- hcp metallic lithium, substitutional Ga impurity, site fraction 1/36: DFT-PBE unit cell dimension a 3.029 Å, lattice parameter c 4.957 Å, ⟨d_NN⟩ (dopant site, 12-fold coordination) 2.927 Å, relative change in mean atomic volume -2.971 %
- ZrHfSr2O6 (space group I4/m, #87), N at the O position (2-fold site), site fraction 1/18: DFT-PBE unit cell dimension a 5.796 Å, lattice parameter c 8.435 Å, ⟨d_NN⟩ (dopant site, 2-fold coordination) 2.146 Å, relative change in mean atomic volume 0.641 %
- Ga4TeSe2S (space group P3m1, #156), Bi at the Te position, site fraction 1/4: PBE+D3(BJ) unit cell dimension a 3.783 Å, lattice parameter c 16.16 Å, ⟨d_NN⟩ (dopant site, 3-fold coordination) 2.727 Å, relative change in mean atomic volume -0.280 %
- Cd2PI (space group P3m1, #156): DFT-PBEsol unit cell dimension a 4.349 Å, lattice parameter c 7.562 Å
- Cd2HgS2Se (space group P3m1, #156), In at the Cd position (next to 3 S and 1 Se), In doping level: 25%: DFT-PBE unit cell dimension a 4.320 Å, lattice parameter c 10.54 Å, ⟨d_NN⟩ (dopant site, 4-fold coordination) 2.670 Å, relative change in mean atomic volume 2.833 %
- MoWS3Se (space group P3m1, #156), Cl at the S position (site 5 of 6), site fraction 1/18: PBE+D3(BJ) unit cell dimension a 3.181 Å, lattice parameter c 24.54 Å, ⟨d_NN⟩ (dopant site, 3-fold coordination) 2.525 Å, relative change in mean atomic volume -0.146 %
- cobalt(II) aluminate spinel: DFT-r2SCAN unit cell dimension a 8.089 Å [observed: a = 8.103 Å (spinel, polycrystal)]
- W4SSe7 (space group P3m1, #156), vanadium at the W position (site 3 of 4), site fraction 1/12: PBE+D3(BJ) unit cell dimension a 3.268 Å, lattice parameter c 25.18 Å, ⟨d_NN⟩ (dopant site, 6-fold coordination) 2.428 Å, relative change in mean atomic volume -0.685 %
- InSb3Se2Te4 (space group P1, #1): PBE+D3(BJ) unit cell dimension a 4.199 Å, unit-cell edge length b 7.200 Å, lattice parameter c 10.10 Å
- TaVC2 (space group P4/mmm, #123), O at the C position (next to 4 Ta and 2 V), site fraction 1/16: DFT-PBEsol unit cell dimension a 3.053 Å, lattice parameter c 4.312 Å, ⟨d_NN⟩ (dopant site, 6-fold coordination) 2.278 Å, relative change in mean atomic volume 0.235 %
- Ni3Zn (space group Pm-3m), Cu substituting for Zn, 12.5% Cu: DFT-PBEsol unit cell dimension a 3.517 Å, ⟨d_NN⟩ (dopant site, 12-fold coordination) 2.475 Å, relative change in mean atomic volume -0.439 %
- zirconium titanate (space group Pmn21, #31): DFT-PBEsol unit cell dimension a 3.894 Å, unit-cell edge length b 6.239 Å, lattice parameter c 9.273 Å, theoretical density 2.994 g/cm^3, average nearest-neighbor distance ⟨d_NN⟩ 1.884 Å, separation of the closest pair of atoms 1.790 Å [observed: ZrTiO4 (orthorhombic, Pbcn): density = 5.15 g/cm³ (theoretical density from unit cell)]
- skippenite (Bi2Se2Te) (space group R-3m), As substituting for Te, 14.3% As: PBE+D3(BJ) unit cell dimension a 4.202 Å, lattice parameter c 28.80 Å, ⟨d_NN⟩ (dopant site, 6-fold coordination) 3.038 Å, relative change in mean atomic volume -1.367 %
- boron monophosphide (space group P3m1, #156), C at the P position (site 1 of 2), site fraction 1/18: rev-vdW-DF2 unit cell dimension a 3.183 Å, lattice parameter c 7.065 Å, ⟨d_NN⟩ (dopant site, 3-fold coordination) 1.572 Å, relative change in mean atomic volume -2.748 %
- stishovite (silicon(IV) oxide) (space group P42/mnm, #136): DFT (LDA) unit cell dimension a 4.162 Å, lattice parameter c 2.673 Å [observed: a = 4.181, c = 2.666 Å (diffraction)]
- Hf2Ge (space group I4/mcm): DFT-PBE unit cell dimension a 6.632 Å, lattice parameter c 5.326 Å [observed: a = 6.58, c = 5.37 Å (CuAl2 type)]
- NbHfO4 (space group P-4m2, #115): DFT-PBEsol unit cell dimension a 3.546 Å, lattice parameter c 5.043 Å, theoretical density 8.782 g/cm^3, average nearest-neighbor distance ⟨d_NN⟩ 2.050 Å, mean bond length at the Hf site for 4-fold coordination 2.061 Å
- PtCu4 (space group R-3m): DFT (LDA) unit cell dimension a 2.594 Å, lattice parameter c 30.73 Å, theoretical density 12.50 g/cm^3, average nearest-neighbor distance ⟨d_NN⟩ 2.490 Å, separation of the closest pair of atoms 2.464 Å
- TaNb2C3 (space group P-3m1), Mo substituting for Nb, 1 in 8: DFT-PBEsol unit cell dimension a 3.138 Å, lattice parameter c 7.688 Å, ⟨d_NN⟩ (dopant site, 6-fold coordination) 2.217 Å, relative change in mean atomic volume -0.623 %
- AlSc3N4 (space group R-3m, #166): DFT-PBE unit cell dimension a 3.128 Å, lattice parameter c 30.49 Å
- ZnMgO2 (space group P3m1, #156), F at the O position (site 2 of 6), F doping level: 16.7%: DFT-PBEsol unit cell dimension a 3.266 Å, lattice parameter c 16.11 Å, ⟨d_NN⟩ (dopant site, 4-fold coordination) 2.214 Å, relative change in mean atomic volume 4.569 %
- VNbTaN3 (space group P-6, #174), S at the N position, S doping level: 11.1%: DFT-PBEsol unit cell dimension a 5.168 Å, lattice parameter c 2.849 Å, ⟨d_NN⟩ (dopant site, 5-fold coordination) 2.299 Å, relative change in mean atomic volume 5.647 %
- AgLiO (space group P-42m, #111), Zn at the Li position, site fraction 1/8: DFT-PBE unit cell dimension a 4.542 Å, lattice parameter c 8.599 Å, ⟨d_NN⟩ (dopant site, 2-fold coordination) 1.820 Å, relative change in mean atomic volume -1.490 %
- VNbO5 (space group Cm, #8): DFT-PBEsol unit cell dimension a 12.28 Å, unit-cell edge length b 3.699 Å, lattice parameter c 3.999 Å, theoretical density 4.093 g/cm^3, average nearest-neighbor distance ⟨d_NN⟩ 1.765 Å, mean bond length at the Nb site for 6-fold coordination 1.996 Å
- HfTiSe4 (space group C2/m): PBE+D3(BJ) unit cell dimension a 13.46 Å, unit-cell edge length b 3.604 Å, lattice parameter c 6.243 Å, theoretical density 6.703 g/cm^3, average nearest-neighbor distance ⟨d_NN⟩ 2.583 Å, interaxial angle β in the conventional cell 117.5 °
- Pb3C2Ge (space group P3m1, #156), B at the C position (site 2 of 2), B doping level: 12.5%: DFT-r2SCAN unit cell dimension a 3.938 Å, lattice parameter c 10.19 Å, ⟨d_NN⟩ (dopant site, 4-fold coordination) 2.359 Å, relative change in mean atomic volume -0.276 %
- TaHfSi (space group Amm2, #38), Y at the Hf position (next to 6 Si and 4 Ta), Y doping level: 25%: DFT-PBE unit cell dimension a 4.515 Å, unit-cell edge length b 3.536 Å, lattice parameter c 13.58 Å, ⟨d_NN⟩ (dopant site, 10-fold coordination) 2.955 Å, relative change in mean atomic volume 2.766 %
- InSn (space group C2/m): DFT-PBEsol unit cell dimension a 5.787 Å, unit-cell edge length b 3.313 Å, lattice parameter c 5.762 Å, theoretical density 7.501 g/cm^3, average nearest-neighbor distance ⟨d_NN⟩ 3.286 Å, interaxial angle β in the conventional cell 110.6 °
- CdZn4S5 (space group R3m): DFT-PBEsol unit cell dimension a 3.841 Å, lattice parameter c 47.58 Å, theoretical density 4.377 g/cm^3, average nearest-neighbor distance ⟨d_NN⟩ 2.335 Å, separation of the closest pair of atoms 2.311 Å
- B3C6PN2 (space group P1, #1), S at the N position (site 2 of 2), site fraction 1/8: DFT-PBEsol unit cell dimension a 3.769 Å, unit-cell edge length b 4.640 Å, lattice parameter c 5.392 Å, ⟨d_NN⟩ (dopant site, 4-fold coordination) 1.818 Å, relative change in mean atomic volume 3.058 %
- SnSi2Ge3 (space group P3m1, #156): DFT (LDA) unit cell dimension a 4.017 Å, lattice parameter c 9.863 Å
- ZrSi2-type hafnium disilicide: DFT-r2SCAN unit cell dimension a 3.659 Å, unit-cell edge length b 14.59 Å, lattice parameter c 3.640 Å [observed: a = 3.677, b = 14.55, c = 3.649 Å (X-ray diffraction, on the paper's own axes)]